| crystal | space group | case | theory | remark | result | observed |
|---|---|---|---|---|---|---|
| LiO$_2$Cl | Cmcm | pressurized to 2 GPa | HSE06+D3 | without LO-TO splitting | highest zone-center phonon frequency 899 cm⁻¹ | - |
| Cs$_3$Bi$_3$SeS$_5$ | Cm | - | OFR2 | doubtful: it includes the strain energy of another functional's geometry | energy of mixing from CsBiSe2 and CsBiS2 in the R3m structure 1.555 meV/atom | - |
| MgTlO$_6$I | P312 | pressurized to 8 GPa | HSE06 | - | calculated smallest direct gap 2.829 eV | - |
| Al$_4$PAsSb$_2$ | Cm | - | PBEsol | - | mean electron effective mass 0.13 electron masses | - |
| MgBePb2As4 | I-4 | - | HSE06 | - | volume 26 Å³ per atom | - |
| ordered Sn$_3$Te$_{0.5}$Se$_{1.5}$ | Amm2 | - | SCAN | doubtful: it includes the strain energy of another functional's geometry | formation energy 0.0 eV per atom | - |
| LiZrPdAl | F-43m | - | vdW-DF-cx | - | calculated band gap 0.8 eV | - |
| Ti2Se3 | R-3c | +1% biaxial strain in the (0001) plane | r2SCAN | - | strain normal to the (0001) plane -0.761 % | - |
| CuHg$_2$GaTeS$_3$ | P1 | - | MACE-MPA-0 (machine-learned potential) | - | formation energy -0.3 eV per atom | - |
| ordered Ga$_{0.4}$Al$_{0.6}$N | R3m | - | r2SCAN | - | formation energy -1.2 eV per atom | - |
| Zn$_2$AlIn$_3$O$_8$ | R-3m | - | r2SCAN+D4 | - | highest zone-centre vibration of the computed cell 641.8 cm⁻¹; energy of mixing from ZnAl2O4 and ZnIn2O4 in the Fd-3m structure 54.09 meV/atom | - |
| SrCaTi$_2$O$_6$ | R3 | - | WC | - | calculated band gap 3.6 eV | - |
| Mo$_2$VRh | P4/mmm | - | PET-OMat-S (machine-learned potential) | - | lowest optical phonon at the zone centre (negative if imaginary) 130.4 cm⁻¹ | - |
| LaPt2Al3 | P6/mmm | - | PBEsol | - | formation energy -1.0 eV per atom | - |
| Nb2Ta2CN3 | P3m1 | on the lattice of Nb2Mo2CN3 | r2SCAN+SOC | - | calculated band gap 0.0 eV | - |
| NbRhCo$_2$ | P4/mmm | - | SevenNet-l3i5 (machine-learned potential) | - | elastic constant C44 79.55 GPa; Poisson's ratio (Hill average) 0.378; longitudinal speed of sound in a polycrystal 5.323 km/s; transverse speed of sound in a polycrystal 2.361 km/s; elastic Debye temperature 336.1 K | - |
| Ba$_3$Al$_4$O$_9$ | R-3m | - | PBEsol | - | lowest optical phonon at the zone centre (negative if imaginary) 65.30 cm⁻¹; mean electronic relative permittivity 4.181; long-wavelength refractive index (mean over directions) 2.045; birefringence (extraordinary less ordinary index) 0.029 | - |
| MgIrRhAl | F-43m | - | MS2 | - | calculated band gap 0.0 eV | - |
| BaMg$_2$O$_3$ | P-3m1 | - | PBEsol | doubtful: two programs disagree under PBEsol | hole mass (harmonic mean over directions) 0.861 m_e | - |
| Ba$_4$H$_4$At$_3$Cl | I4mm | - | DD-RSH-CAM | - | calculated smallest direct gap 4.725 eV | - |
| TlAlCl2F4 | C2/m | - | LDA | doubtful: it includes the strain energy of another functional's geometry | formation energy -2.3 eV per atom | - |
| MgHfN$_2$ | R-3m | - | GAM | - | formation energy -0.8 eV per atom | - |
| YCd | R-3m | - | PBEsol | - | volume 25 Å³ per atom | YCd (Pm-3m): volume = 25.72 Å³/atom (diffraction) |
| thallium tin triiodide | R-3, no. 148 | - | rVV10 | - | calculated smallest direct gap 1.909 eV | - |